Simulation summary

When SrMgF4 (P21) is measured, the volume is 13.20 Å³/atom (150 K, diffraction). We ran r²SCAN+rVV10 on SrMgF4 (Cmc21) and found that its volume is 13.0 Å^3/atom.

Experimentally, Mg0.25Zn0.75O (alloy, wurtzite, P63mc) has a band gap of 3.8 eV (film, 300 K, optical absorption). We ran HSE06 hybrid DFT on ordered Mg<sub>0.25</sub>Zn<sub>0.75</sub>O (Cm, no. 8) and found that its computed band gap is 3.08 eV.

We ran r2SCAN meta-GGA on Pu2Cu7 (R-3m) and found that its max. atomic moment is 5.04 μB, its μ_0M_s is 1.00 T, its magnitude of the spin polarization at the Fermi level is 44 % and its FM stabilisation energy against the most favourable competing order is 28 meV per magnetic atom.

When CaIn<sub>2</sub>GeN<sub>4</sub> (I-42m, no. 121) is calculated with r2SCAN meta-GGA, the volume is 14.5 Å^3/atom.

When substitutional scandium on the hafnium site (Sc<sub>Hf</sub>) in HfTaN<sub>3</sub> (Pnma, no. 62) is calculated with the study of a defect (r²SCAN, against HSE06's band edges), the defect formation energy E<sub>f</sub> (E<sub>F</sub> at midgap, most favorable chemical potentials) is 1.77 eV and the formation energy of the defect on its preferred site (Fermi level at midgap, most favourable chemical potentials) is 1.77 eV.

When Y<sub>3</sub>CoO<sub>6</sub> (Cmc2<sub>1</sub>, no. 36) is calculated with r²SCAN+rVV10, the minimum VB1–VB2 splitting over states near the VBM is 0.00 eV, the lowest hole effective mass in any crystal direction is 19.09 mₑ, the magnitude of the exchange splitting of the valence band edge is 0.63 eV and the VB1–VB2 splitting at the VBM is 0.01 eV.

When AgAu<sub>5</sub>Ga (112) (P4/mmm, no. 123) is calculated with RPBE, the energy of adsorption of CO (GGA-RPBE) is -0.23 eV.

When nitrogen in an interstitial position (N<sub>i</sub>) in PdSi<sub>64</sub> (P-43m, no. 215) is calculated with r²SCAN, against HSE06's band edges, the donor ionisation energy (E<sub>C</sub> − E<sub>D</sub>) is 0.13 eV and the ionisation energy of the defect's deepest level with respect to the closer band edge is 0.13 eV.

We ran r²SCAN+rVV10 on ordered Mg<sub>0.75</sub>Zn<sub>0.25</sub>Te (I-42m, no. 121) and found that its average surface energy γ<sub>avg</sub> of the Wulff particle is 0.457 J/m2, its relative area of the most exposed facet family in the Wulff construction is 67 %, its degree of flatness of the equilibrium particle shape is 1, its elongation ratio of the Wulff shape is 1, its sphericity of the Wulff shape is 0.90 and its nanoparticle formation energy (size 5 nm) is -0.772 eV atom⁻¹.

We ran r²SCAN+rVV10 on Cd<sub>2</sub>AlSbTe<sub>2</sub> (P3m1, no. 156) and found that its mass density is 5.34 g/cm3 and its crystal binding energy relative to isolated atoms is 2.76 eV atom⁻¹.

We ran r²SCAN+rVV10 on Gd<sub>3</sub>InO<sub>6</sub> (R-3, no. 148) and found that its modulus of rigidity is 55 GPa and its Young's modulus is 146 GPa.

Experimentally, BiFeO3 (R3c) has a density of 8.37 g/cm³. When β-BiFeO<sub>3</sub> (Pnma, no. 62) is calculated with r²SCAN+U, the mass density is 8.64 g/cm3 and the energy above the lowest-energy combination of other phases is 23 meV atom⁻¹.